PBEsol ΔSCF, scaled to measurement gives Sr8Ga16S31 (P1) an estimated position of the lowest-energy 4f–5d absorption of trivalent cerium of 3.04 eV.

r2SCAN+U ΔSCF, scaled to measurement predicts that SrAl2SiO3N2 (P212121, No. 19) has an estimated position of the lowest-energy 4f–5d absorption of trivalent cerium of 3.97 eV.

r2SCAN+U ΔSCF, scaled to measurement gives monoclinic double perovskite La2MgHfO6 an estimated position of the lowest-energy 4f–5d absorption of trivalent cerium of 3.99 eV.

r2SCAN+U ΔSCF, scaled to measurement gives CaAl2S4 (Fddd, No. 70) an estimated position of the lowest-energy 4f–5d absorption of trivalent cerium of 3.00 eV.

PBEsol ΔSCF, scaled to measurement predicts that BaCaZnS3 (Pnma, No. 62) has an estimated position of the lowest-energy 4f–5d absorption of trivalent cerium of 2.92 eV.

r2SCAN+U ΔSCF, scaled to measurement gives sulfospurrite (Ca5Si2O8(SO4)) an estimated position of the lowest-energy 4f–5d absorption of trivalent cerium of 3.62 eV.

r2SCAN+U ΔSCF, scaled to measurement predicts that Gd(OH)2Cl (P21/m, No. 11) has an estimated position of the lowest-energy 4f–5d absorption of trivalent cerium of 3.97 eV.

r2SCAN+U ΔSCF, scaled to measurement gives Ba2PbO3 (P21/c, No. 14) an estimated position of the lowest-energy 4f–5d absorption of trivalent cerium of 2.81 eV.

r2SCAN+U ΔSCF, scaled to measurement predicts that GdCl3 (Cmcm) has an estimated position of the lowest-energy 4f–5d absorption of trivalent cerium of 3.50 eV.

r2SCAN+U ΔSCF, scaled to measurement predicts that SrSc4Si5O17 (P21/m, No. 11) has an estimated position of the lowest-energy 4f–5d absorption of trivalent cerium of 4.18 eV.

PBEsol ΔSCF, scaled to measurement gives BaI2·2H2O (C2/c, No. 15) an estimated position of the lowest-energy 4f–5d absorption of trivalent cerium of 4.30 eV.

r2SCAN+U ΔSCF, scaled to measurement gives Gd3BiO4Br4 (Amm2, No. 38) an estimated position of the lowest-energy 4f–5d absorption of trivalent cerium of 3.35 eV.